DFT results

Within DFT (PBEsol), Zr8Pt2AgAu [I4/mmm] (-2.4% biaxial strain in the (100) plane) is found to have a volume of 19.6 Å³ per atom.
BaAuInGe2 [I4mm] was studied in r²SCAN+SOC, where its volume equals 24.5 Å³ per atom.
ZrScFePd [I4/mmm] was studied in DFT (PBEsol), where its volume equals 16.3 Å³ per atom.
Within AM05+U, CdZn3S2Te2 [Pm] is found to have a volume of 24.5 Å³ per atom.
Within HSE03, HfAgGa [Amm2] is found to have a volume of 18.1 Å³ per atom.
Within GFN1-xTB (tight binding), Ge2Si3 [Imma] is found to have a volume of 22.9 Å³ per atom.
GaTaO4 [Cmmm] was studied in DFT (PBEsol), where its volume equals 10.9 Å³ per atom.
Within HSEsol+SOC, Ru3CuAl2 [P4/mmm] is found to have a volume of 12.7 Å³ per atom.
Within PET-OMat-S+D3(BJ) (machine-learned potential), GaAl2N3 [P4/nmm] (-1.2% biaxial strain in the (110) plane) is found to have a volume of 8.5 Å³ per atom.
CoNi3Ga4Ge4 [I-42m] (-3.6% uniaxial strain along [110]) was studied in hybrid DFT (HSE06), where its volume equals 14.1 Å³ per atom.
Within DFT (PBEsol), orthorhombic CsPbBr3 [Pnma] (-2.4% uniaxial strain along [100]) is found to have a volume of 36.4 Å³ per atom. In the lab, unstrained CsPbBr3 (Pnma) shows a volume of 39.66 Å³/atom (293 K, diffraction).
Within PET-OMAD-S (machine-learned potential), CdHg3SSeTe2 [Amm2] is found to have a volume of 30.6 Å³ per atom.